Simulation summary

ordered Ge1.5Si1.5N4 (space group Cc), B_Ge (site 1 of 3), 1/6 substitution
functional: PBE+D3(BJ)
remark: doubtful: it includes the strain energy of another functional's geometry
substitution energy: 0.21 eV

2H-Si0.5Ge0.5(11-20), H-terminated 3.9 Å slab
functional: HSE06@PBE
electron affinity: 2.17 eV

ordered CuI0.75Br0.25 (space group P-43m)
functional: PET-MAD-S 1.6 (machine-learned potential)
energy of formation: -0.33 eV/atom

B2 CoFe (space group Pm-3m)
functional: DFT-PBEsol
lattice constant a: 2.810 Å
density: 8.591 g/cm³
mean distance to the nearest neighbour: 2.433 Å
shortest distance between two atoms: 2.433 Å
measured: a = 2.86 Å (wairauite), density 8.23 g/cm³ (wairauite, calculated from X-ray cell)

Ga2S2Te (space group I41md), neutral S vacancy, 30-atom cell, from the pure elements
functional: DFT-PBE
remark: doubtful: it includes the strain energy of another functional's geometry
defect formation energy: 1.85 eV

RuPdSi4 (space group R-3m)
functional: PET-OMat-S (machine-learned potential)
bulk modulus: 146 GPa

Ti2Te2P (space group R-3m)
functional: optB88-vdW
density of states within about 0.2 eV of the Fermi level: 0.474 states/eV per atom

Sb2S3 (space group Pnma), sheet, 1 layer
functional: MACE-MPA-0 (machine-learned potential)
remark: doubtful: it includes the strain energy of another functional's geometry
energy of formation: -0.23 eV/atom

BaSn5 (space group P6/mmm), (11-20) surface, 10.7 Å film
functional: DFT-r2SCAN
work function: 3.85 eV

14H-CdI2 (space group P3m1), atomically thin sheet, N = 3 layers
functional: PBE+D3(BJ)
calculated smallest direct gap: 2.492 eV
measured: CdI2 (P63mc): smallest direct gap 3.8 eV (at an unstated temperature, by optical reflectivity, on a single crystal)

WSSe (space group P-3m1), atomically thin sheet, layer count 1
functional: rSCAN
remark: doubtful
ionization energy: 6.02 eV

RuCo6(001) (space group C2/m), film thickness 11.0 Å
functional: DFT-PBEsol
surface energy: 3.17 J/m2

ordered Li2Ge0.5Si0.5S3 (space group Cm), Mg_Li (site 2 of 2), 1/12 substitution
functional: DFT-PBE
substitution energy: 0.48 eV

ordered Si0.5Sn0.5(100) (space group Imm2), H-terminated 4.2 Å slab
functional: revPBE+D3(BJ)
electron affinity: 2.85 eV

ordered Na0.75Li0.25AlO2 (space group C2)
functional: DFT-PBE
volume: 12.5 Å³/atom

CsKNaAlH6 (space group F-43m)
functional: HSE06@PBE
calculated band gap: 3.33 eV